First-principles data

As measured, ErTl (Pm-3m) has a volume of 25.64 Å³/atom (diffraction). When cubic ErTl [Pm-3m] is calculated with r2SCAN, the mean atomic volume is 26.2 Å³/atom.
We ran r2SCAN on Zr3Rh3Ga [Cmcm] and found that its line resistivity at 8 nm linewidth and 300 K (square cross-section, r2SCAN) is 37.2 uOhm cm.
When orthorhombic La3SiTe2 [Fddd] is calculated with phonons alone in r²SCAN, at 300 K, the electronic mean free path ℓ at T = 300 K calculated with r²SCAN is 9.2 nm.
We ran r2SCAN on CaMgAu [Pnma] and found that its current spin polarisation (positive for majority spin) is 0.00 %, its lowest plasma frequency ωp along any direction is 4.12 eV, its highest Drude plasma frequency along any direction is 4.77 eV, its electron mean free path–resistivity product λρ_0 is 16.5 10⁻¹⁶ Ω m², its (ρλ)_min (best transport axis) is 13.7 10⁻¹⁶ Ω m² and its worst-axis ρλ product is 20.9 10⁻¹⁶ Ω m².